Task: estimate the Stillinger-Weber (force field) result for SZn [P63mc, no. 186] (+1% (0001) biaxial strain).
Answer: volume 19.9 Å3/atom
As measured, unstrained SZn (16-layer polytype, P63mc) has a volume of 19.78 Å³/atom (diffraction).

Task: estimate the SevenNet-0 (machine-learned potential) result for Al2GeSiO7 [Cm] (-0.5% biaxial strain in the (001) plane).
Answer: volume 10.7 Å3/atom

Q: What does PET-OMat-S (machine-learned potential) give for Fe4Co [I4/mmm]?
A: The volume is 11.5 Å3/atom.

Task: estimate the DFT-PBE result for Co4Ni2Rh [R3m, no. 160] (+1.5% (0001) biaxial strain).
Answer: volume 11.8 Å3/atom

Task: estimate the r²SCAN+D3(BJ) result for ordered MoSe0.75Te1.25 [Pm, no. 6] (under an applied pressure of 4 GPa).
Answer: volume 22.1 Å3/atom

Task: estimate the DFT-PBE result for SiTi [Cmmm, no. 65] (under an applied pressure of 7.5 GPa).
Answer: volume 13.9 Å3/atom

Task: estimate the DFT-PBEsol result for BrNdO [P4/nmm, no. 129] (remark: not the ground state).
Answer: volume 19.6 Å3/atom
Experiment gives it a volume of 20.49 Å³/atom (diffraction).

Task: estimate the PBE+D3(BJ) result for Mo3S4Se4V [P3m1, no. 156] (+0.5% (0001) biaxial strain).
Answer: volume 18.5 Å3/atom